Ga<sub>2</sub>Ti<sub>2</sub>La (I4/mmm) / HSE06 / net spin moment: 0.55 μ_B/atom
GaBP<sub>2</sub> (P-4m2), +2.4% biaxial strain in the (110) plane / PBEsol / atomic volume: 15.9 A^3/atom
Ge2STeSe2 (Cm) / rVV10 (remark: doubtful: the gap is so narrow that the bands may be inverted) / directionally averaged hole effective mass (harmonic mean): 1.470 m0
CGeSi<sub>6</sub> (Amm2) / LDA / theoretical E<sub>gap</sub>: 0.00 eV
TaW2MoAs4 (Amm2) / r²SCAN / room-temperature resistivity: 26.0 μΩ-cm
ordered PbGeS<sub>0.5</sub>Te<sub>1.5</sub> (R3m), +3.6% biaxial strain in the (0001) plane, other dimensions held / RS-DDH / theoretical smallest valence-to-conduction band gap at the same k-point: 1.205 eV
Pb<sub>3</sub>SiGe<sub>4</sub> (R3m), on the lattice of Sn3SiGe4 / HSE06 / DOS near E<sub>F</sub> (about ±0.2 eV): 0.172 states/eV per atom
HfRuRhIn (F-43m) / HISS / atomic volume: 16.3 A^3/atom
Cd4Zn2Se2Te3S (P1), +2% biaxial strain in the (100) plane, other dimensions held / DD-r2SCANH / theoretical E<sub>gap</sub>: 1.71 eV
CuMo<sub>4</sub>Nb<sub>3</sub> (I4/mmm) / r²SCAN / atomic volume: 16.1 A^3/atom
CuCsCl<sub>2</sub> (P4/nmm) / r²SCAN (remark: doubtful) / directionally averaged hole effective mass (harmonic mean): 2.623 m0
NbHfC<sub>2</sub> (P4/mmm) / PBEsol / DOS near E<sub>F</sub> (about ±0.2 eV): 0.297 states/eV per atom / average Fermi velocity: 7.099 10⁵ m/s / arithmetic mean of the Voigt and Reuss shear moduli: 207.3 GPa / Young's modulus E in the Hill approximation: 501.7 GPa / elastic constant C<sub>11</sub>: 549.2 GPa / elastic constant C<sub>12</sub>: 193.1 GPa
ordered Sn<sub>0.5</sub>Ge<sub>0.5</sub>O<sub>2</sub> (Cmmm) / LDA (remark: without LO-TO splitting) / highest-frequency Γ mode without LO–TO splitting: 797 cm^-1
VLa<sub>2</sub>CdO<sub>6</sub> (R-3) / PBEsol+SOC / net spin moment: 0.10 μ_B/atom
AgRhIrCa<sub>2</sub> (Cm) / r²SCAN / DOS near E<sub>F</sub> (about ±0.4 eV): 0.615 states/eV per atom / largest normal-mode wavenumber at the simulation cell's Brillouin-zone center: 237.9 cm^-1 / energy of mixing ΔE<sub>mix</sub> (reference states: Ca<sub>2</sub>Rh<sub>2</sub>Ag and Ca<sub>2</sub>Ir<sub>2</sub>Ag, both in space group Immm): 16.09 meV atom⁻¹
Al<sub>2</sub>NiY (P4/mmm) / LDA / atomic volume: 16.8 A^3/atom
In<sub>2</sub>Ni<sub>4</sub>Ir<sub>2</sub>BC (I4/mmm) / HSE06 / lowest zone-centre optic mode frequency (negative when imaginary): 51.16 cm^-1
ZrMo2O8 (Pmn21), +2% uniaxial strain along [010] / r²SCAN / lowest zone-centre optic mode frequency (negative when imaginary): 33.95 cm^-1 / mean high-frequency relative permittivity: 3.428 / long-wavelength index of refraction (isotropic average): 1.851
lanthanum scandate (Imma) / MACE-MPA-0 (machine-learned potential) / atomic volume: 13.5 A^3/atom [experimental value: LaScO3 (Pnma): volume = 13.31 Å³/atom (diffraction)]
yttrium niobate (P2/c) / PBEsol / atomic volume: 12.0 A^3/atom [experimental value: YNbO4 (C2/c): volume = 12.36 Å³/atom (diffraction)]
In<sub>2</sub>RhSc<sub>3</sub> (P4/mmm) / HSE06 / DOS near E<sub>F</sub> (about ±0.2 eV): 0.423 states/eV per atom
ordered Mg<sub>0.5</sub>Cd<sub>0.5</sub>SiSbP (C2) / PBEsol (remark: doubtful) / mean high-frequency relative permittivity: 13.10 / long-wavelength index of refraction (isotropic average): 3.620
TiAl3-type InPd<sub>3</sub> (I4/mmm), +2.25% uniaxial strain along [110], other dimensions held / r²SCAN / avg. NN distance r<sub>NN</sub>: 2.808 Å / minimum first-shell coordination distance d<sub>min</sub> of In: 2.808 Å / maximum first-shell In–neighbour separation r<sub>max</sub>: 2.981 Å
Pd<sub>3</sub>ScMg<sub>2</sub> (P4/mmm) / PET-OMAD-S (machine-learned potential) / atomic volume: 16.2 A^3/atom
GaYRb<sub>2</sub>Br<sub>6</sub> (R-3) / HSE06 (remark: doubtful) / effective mass of electrons: 0.76 m0
Ni2SmP2 (Fmmm) / r²SCAN / formation energy: -1.03 eV atom⁻¹
lead(II) telluride (P6<sub>3</sub>/mmc) / GAM (remark: without LO-TO splitting) / highest-frequency Γ mode without LO–TO splitting: 95 cm^-1 [experimental value: PbTe (rock salt, Fm-3m): highest zone-centre phonon = 18 cm⁻¹ (5 K, optical spectroscopy)]
PtSn<sub>2</sub>S<sub>4</sub>Se<sub>2</sub> (C2/m), +1% biaxial strain in the (100) plane / vdW-DF-cx / theoretical smallest valence-to-conduction band gap at the same k-point: 1.130 eV
In<sub>4</sub>Sc<sub>3</sub>Y (I4/mmm) / PBEsol / formation energy: -0.50 eV atom⁻¹
aluminum diboride (P6/mmm), +0.5% uniaxial strain along [0001] / PBEsol / lowest zone-centre optic mode frequency (negative when imaginary): 295.2 cm^-1
AlSc<sub>2</sub>N<sub>3</sub> (P-3m1), +2.4% biaxial strain in the (0001) plane / PBEsol (remark: doubtful: two programs disagree under PBEsol) / κ<sub>L</sub> perpendicular to c at 300 K: 14.92 W/(m·K)
Ge5Si3 (Cm), +2% biaxial strain in the (010) plane, other dimensions held / HSE06 / lowest zone-centre optic mode frequency (negative when imaginary): 79.53 cm^-1